{"compound": "CoTaSi2", "space_group": "Pmmm", "method": "PET-OMat-S (machine-learned potential)", "volume [Å³/atom]": 13}
{"compound": "ordered W0.5Mo0.5Se2", "space_group": "C2/m, monoclinic", "method": "PBE+D3(BJ)", "volume [Å³/atom]": 20}
{"compound": "AgBiF4", "space_group": "R-3m, rhombohedral", "method": "PBE+D3", "volume [Å³/atom]": 16}
{"compound": "lithium tantalate (LiTaO3)", "space_group": "Cmcm, orthorhombic", "observed": "LiTaO3 (R3c): volume = 10.57 Å³/atom (293 K, diffraction)", "method": "DFT-r2SCAN", "volume [Å³/atom]": 14}
{"compound": "Cd3Zn3S5Se", "space_group": "P3m1, trigonal", "method": "Stillinger-Weber (force field)", "volume [Å³/atom]": 23}
{"compound": "PdNiGe2", "space_group": "Pmn2_1, orthorhombic", "method": "optB86b-vdW", "volume [Å³/atom]": 15}
{"compound": "neodymium cuprate (Nd2CuO4)", "space_group": "I4/mmm, tetragonal", "system": "under uniaxial strain of +0.75% in the [001] direction", "observed": "unstrained Nd2CuO4 (I4/mmm): volume = 13.53 Å³/atom (diffraction)", "method": "DFT (LDA)", "volume [Å³/atom]": 12}
{"compound": "ordered Ba0.5Sr0.5ZrO3", "space_group": "Fm-3m, cubic", "method": "PW91", "volume [Å³/atom]": 15}
{"compound": "Sn4SSeTe2", "space_group": "Pm", "system": "+0.8% biaxial strain in the (001) plane", "method": "DFT (LDA)", "volume [Å³/atom]": 27}
{"compound": "BaSr7Zn4S12", "space_group": "Pm", "method": "PET-OMat-S (machine-learned potential)", "volume [Å³/atom]": 25}
{"compound": "titanium arsenide (TiAs)", "space_group": "Fm-3m, cubic", "method": "DFT-PBEsol", "volume [Å³/atom]": 17}
{"compound": "Co3NiSi8", "space_group": "Cmmm, orthorhombic", "system": "under uniaxial strain of +3% in the [100] direction", "method": "DFT-PBE", "volume [Å³/atom]": 13}
{"compound": "In2SiGeO7", "space_group": "Cm, monoclinic", "method": "MACE-MPA-0+D3(BJ) (machine-learned potential)", "volume [Å³/atom]": 13}
{"compound": "ordered Cd0.5Hg0.5S", "space_group": "R3m, rhombohedral", "system": "under uniaxial strain of +0.5% in the [11-20] direction", "method": "Stillinger-Weber (force field)", "volume [Å³/atom]": 25}
{"compound": "LuScTa2O8", "space_group": "Cm, monoclinic", "method": "SevenNet-0 (machine-learned potential)", "volume [Å³/atom]": 13}
{"compound": "ordered SnS0.4Se0.4Te0.2", "space_group": "Imm2, orthorhombic", "system": "(010) plane strained biaxially by +0.75%", "method": "DFT (LDA)", "volume [Å³/atom]": 26}
{"compound": "silver sulfide (Ag2S)", "space_group": "Cmce, orthorhombic", "observed": "Ag2S (P21/c): volume = 17.97 Å³/atom (diffraction)", "method": "MACE-MPA-0 (machine-learned potential)", "volume [Å³/atom]": 19}
{"compound": "SrYGaO4", "space_group": "I4mm, tetragonal", "system": "under 8 GPa pressure", "method": "PET-MAD-S 1.6 (machine-learned potential)", "volume [Å³/atom]": 12}
{"compound": "LaNi2Si3", "space_group": "P6/mmm, hexagonal", "method": "PET-OMat-S (machine-learned potential)", "volume [Å³/atom]": 15}
{"compound": "lithium indium oxide (LiInO2)", "space_group": "R-3m, rhombohedral", "method": "MACE-MPA-0 (machine-learned potential)", "volume [Å³/atom]": 14}
{"compound": "Sr3Ti2ZrO9", "space_group": "P4/mmm", "method": "rigid-ion Morse (force field)", "volume [Å³/atom]": 13}
{"compound": "WO3", "space_group": "Pm-3m", "observed": "WO3 (P21/c): volume = 13.22 Å³/atom (diffraction)", "method": "DFT-r2SCAN", "volume [Å³/atom]": 14}
{"compound": "ordered Sn0.75Ge0.25Se2", "space_group": "P2/m, monoclinic", "method": "DFT (LDA)", "volume [Å³/atom]": 24}
{"compound": "YSeH", "space_group": "P-6m2", "system": "+1% biaxial strain in the (0001) plane", "method": "DFT-PBE", "volume [Å³/atom]": 17}